{"compound": "Li₃LaAs₂", "space_group": "P6₃mc, no. 186", "method": "r2SCANh", "calculated bandgap [eV]": 1.8}
{"compound": "Y₂CuFeO₅", "space_group": "P31m, no. 157", "method": "r2SCAN+U", "calculated bandgap [eV]": 1.6}
{"compound": "ZrSi2N4", "space_group": "P-3m1", "method": "DFT (r2SCAN)", "calculated bandgap [eV]": 1.3}
{"compound": "Sr2RhSe3F", "space_group": "Pc", "method": "DFT (r2SCAN)", "calculated bandgap [eV]": 0.1}
{"compound": "RbTlGe₂Te₃", "space_group": "P2₁3, no. 198", "method": "hybrid DFT (HSE06)", "calculated bandgap [eV]": 1.7}
{"compound": "RePdP₂", "space_group": "Pnma, no. 62", "method": "r2SCAN+rVV10", "calculated bandgap [eV]": 0.0}
{"compound": "Sb2Te3", "space_group": "R-3m", "method": "vdW-DF3-opt2", "calculated bandgap [eV]": 0.0, "lab value": "Sb2Te3 (layered quintuple-layer structure, R-3m): band gap = 0.2 eV (scanning tunneling spectroscopy)"}
{"compound": "Y₃MgSn₂", "space_group": "P312, no. 149", "method": "DFT (r2SCAN)", "calculated bandgap [eV]": 0.0}